formula & space group & case & experiment & method & remark & result \\
\hline
Ge2MoSi2Ti & Amm2, #38 & - & - & DFT (r2SCAN) & without LO-TO splitting & top optical phonon 338 cm⁻¹ \\
Pd3Zn & P-6m2, #187 & at the lattice parameters of Cu3Zn & - & optB88-vdW & - & computed band gap 0.00 eV \\
CaLaPd & Cmcm, #63 & - & - & SevenNet-l3i5 (machine-learned potential) & - & lowest optical phonon at the zone centre (negative if imaginary) 41.94 cm⁻¹ \\
PS2Sc & Cm, #8 & - & - & DFT (r2SCAN) & - & bulk modulus 23 GPa \\
AlPtSi & F-43m, #216 & - & - & hybrid DFT (HSE06) & - & bulk modulus 165 GPa \\
O3SrZn2 & Immm, #71 & - & - & r²SCAN+D4 & doubtful: it includes the strain energy of another functional's geometry & energy of formation -2.13 eV per atom \\
YPdAs & P-6m2 & - & - & DFT (r2SCAN) & - & lattice constant a 4.258 Å; lattice constant c 3.860 Å; density 7.404 g/cm³; mean distance to the nearest neighbour 2.681 Å \\
Ca4SeTe3 & Cmmm & - & - & DFT (PBEsol) & - & hole mass (harmonic mean over directions) 0.330 m_e; shear modulus (Hill average) 27.34 GPa; Young's modulus (Hill average) 67.64 GPa; Poisson's ratio (Hill average) 0.237; longitudinal speed of sound in a polycrystal 4.269 km/s \\
GeNaP & P6_3mc, #186 & - & - & B3PW91 & - & computed band gap 1.57 eV \\
ordered Ga0.375Al0.625N & P3m1, #156 & - & - & DFT (r2SCAN) & - & lattice constant a 3.134 Å; lattice constant c 20.26 Å; density 4.394 g/cm³; mean distance to the nearest neighbour 1.902 Å \\
Al2MgO4 spinel & Fd-3m, #227 & biaxially strained by -2.4% in the (111) plane & unstrained Al2MgO4 (Fd-3m): thermal conductivity 19 W/(m K) (295 K); unstrained Al2MgO4 (spinel, Fd-3m): thermal conductivity 0.15 W/(cm K) (single crystal, 298 K) & DFT (r2SCAN) & - & lowest optical phonon at the zone centre (negative if imaginary) 260.1 cm⁻¹; mean lattice thermal conductivity at 300 K 44.74 W/(m K); lattice thermal conductivity across the c axis at 300 K 44.22 W/(m K); lattice thermal conductivity along the c axis at 300 K 45.77 W/(m K); mean lattice thermal conductivity at 300 K with a single isotope of each element 45.35 W/(m K) \\
Au6LiPd & I4/mmm, #139 & - & - & TM & - & volume 16.2 Å³ per atom \\
BiCdNa & F-43m, #216 & - & - & MACE-MPA-0 (machine-learned potential) & without LO-TO splitting & top optical phonon 145 cm⁻¹ \\
Rb2Cu2HfS4 & C222 & - & - & DFT (PBEsol) & - & mean electron mass 0.52 electron masses \\
Cd3HgTe4 & R3m & - & - & DFT (r2SCAN) & - & lowest optical phonon at the zone centre (negative if imaginary) 19.65 cm⁻¹ \\
KRbS4Sb2 & C2, #5 & biaxially strained by +0.8% in the (001) plane & - & TASK & - & computed smallest direct gap 2.794 eV \\